## tetragonal Al₃AgFeMn [I4/mmm, No. 139]
PBEsol results
net magnetic moment: 0.38 μB/atom

## orthorhombic GeCu₂O₄ [Fddd, No. 70], +2% biaxial strain in the (110) plane, other dimensions held
r2SCAN+D3(BJ)-ATM results
net magnetic moment: 0.00 μB/atom

## tetragonal CuNi₃ [I4/mmm, No. 139]
HSE06 results
net magnetic moment: 0.58 μB/atom

## orthorhombic VZrHf₂N₄ [Pmmm, No. 47], on the lattice of Hf2ZrTiN4
r2SCAN+D3(BJ) results
net magnetic moment: 0.27 μB/atom

## triclinic PtMnO₄ [P-1, No. 2]
PBE0 results
net magnetic moment: 0.00 μB/atom

## trigonal VInCaF₆ [P312, No. 149], -0.75% uniaxial strain along [0001]
r2SCAN results
net magnetic moment: 0.22 μB/atom

## orthorhombic MnCu₂SiSe₄ [Fmm2, No. 42]
HSE06 results
net magnetic moment: 0.00 μB/atom

## tetragonal Cu₃Rh₂ [I4/mmm, No. 139], at 4 GPa
PBEsol results
remark: doubtful
net magnetic moment: 0.13 μB/atom

## tetragonal NiFe₂W [P4/mmm, No. 123], at 5 GPa
SCAN results
net magnetic moment: 0.49 μB/atom

## rhombohedral CoRh₃Ca₂ [R-3m, No. 166]
vdW-DF-cx results
net magnetic moment: 0.26 μB/atom

## tetragonal AuPd₃Fe₂ [P4/mmm, No. 123]
WC results
net magnetic moment: 1.16 μB/atom

## tetragonal MnPtCaSi₂ [I-4m2, No. 119]
LDA results
net magnetic moment: 0.15 μB/atom

## YTi2Mn3 [P4/mmm]
LDA results
remark: doubtful
net magnetic moment: 0.81 μB/atom

## rhombohedral MnCaSi₂O₆ [R-3, No. 148]
PBEsol results
net magnetic moment: 0.50 μB/atom

## rhombohedral RhNiF₆ [R-3, No. 148]
r2SCAN+SOC results
net magnetic moment: 0.37 μB/atom

## trigonal ZnNiBaF₆ [P312, No. 149]
rMS-RPBEl results
net magnetic moment: 0.22 μB/atom

## cubic CoIrSc₂ [Fm-3m, No. 225]
SCAN+rVV10 results
net magnetic moment: 0.15 μB/atom

## tetragonal iron germanium sulfide [I-42m, No. 121]
vdW-DF-cx results
net magnetic moment: 0.00 μB/atom

## Mn6Mo2W [Fmmm]
LDA results
remark: doubtful
net magnetic moment: 1.07 μB/atom

## CaRhCoP2 [I-4m2]
HSE06 results
remark: doubtful: the cell's symmetry or starting geometry may have kept it from a lower structure
net magnetic moment: 0.29 μB/atom

## L12 Pt₃Cr [Pm-3m, No. 221], +2.25% biaxial strain in the (110) plane
AM05 results
net magnetic moment: 0.66 μB/atom
expt.: unstrained Cr0.25Pt0.75 (Pm-3m): saturation moment per atom 0.63 μB (spontaneous magnetization)

## A15 iron [Pm-3n, No. 223], +1.2% biaxial strain in the (001) plane
mTASK results
net magnetic moment: 2.87 μB/atom
expt.: unstrained Fe (bcc, Im-3m): saturation moment per atom 2.2 μB

## orthorhombic Pd₃MnO₆ [Cmmm, No. 65]
mBEEF results
net magnetic moment: 0.45 μB/atom

## cubic In₃Co₅ [Im-3m, No. 229]
r2SCAN results
net magnetic moment: 0.80 μB/atom

## cubic manganese(II) telluride [F-43m, No. 216]
rev-vdW-DF2 results
net magnetic moment: 2.44 μB/atom

## tetragonal Ga₄Co₃Mn [P4/mmm, No. 123], +3% uniaxial strain along [001]
r2SCAN results
net magnetic moment: 0.56 μB/atom

## MnInAl2 [I4/mmm]
HSE06 results
net magnetic moment: 0.96 μB/atom

## orthorhombic AlCo₂Si [Immm, No. 71]
PBEsol results
net magnetic moment: 0.28 μB/atom

## rhombohedral MnNa₃H₆ [R-3, No. 148], -3.6% biaxial strain in the (11-20) plane, other dimensions held
r2SCAN+rVV10 results
net magnetic moment: 0.20 μB/atom

## ilmenite-type MnSnO3 [R-3]
r2SCAN+rVV10 results
remark: not the ground state
net magnetic moment: 1.00 μB/atom

## tetragonal RhFeZr₂ [P4/mmm, No. 123]
LAK results
net magnetic moment: 0.22 μB/atom

## tetragonal NiCoBaP₂ [I-4m2, No. 119]
r2SCAN results
net magnetic moment: 0.31 μB/atom